{"compound": "CrVO₃", "space_group": "R-3", "method": "r²SCAN+U", "epitaxial strain on SrTiO₃(111) at the optimal symmetry-conserving lattice match [%]": 4}
{"compound": "CuNi₃O₄", "space_group": "P4/nmm", "method": "r2SCAN", "calculated energy gap [eV]": 0.1}
{"compound": "Mn4PCl5", "space_group": "I41/amd", "method": "r²SCAN+U", "density ρ [g/cc]": 3.32, "energy above the convex hull of competing phases [meV atom⁻¹]": -25}
{"compound": "SrZn(CO3)2", "space_group": "P-4n2", "method": "r2SCAN", "ε_inf": 2.57, "lowest optical phonon frequency at Γ [cm-1]": 37, "highest Γ-point phonon frequency including LO–TO splitting [cm-1]": 1637}
{"compound": "KCoO₂", "space_group": "I-42d", "method": "r2SCAN", "volume per atom [Å³ per atom]": 15, "measured": "KCoO2 (P4/nmm): volume = 14.36 Å³/atom (diffraction)"}
{"compound": "FeF3", "space_group": "Fd-3m", "method": "r²SCAN+U", "magnetic moment [Bohr magnetons per atom]": 0.0}
{"compound": "CmNiSnH₂", "space_group": "P6₃/mmc", "method": "r2SCAN", "misfit strain for the best simple symmetry-preserving match to Co(0001) [%]": 1.5}
{"compound": "α-MnAs", "method": "r2SCAN", "density ρ [g/cc]": 6.21, "energy above the convex hull of competing phases [meV atom⁻¹]": -66, "atomisation energy per atom [eV/atom]": 3.50, "N(EF) [per eV per atom]": 0.40, "measured": "density = 6.3 g/cm³"}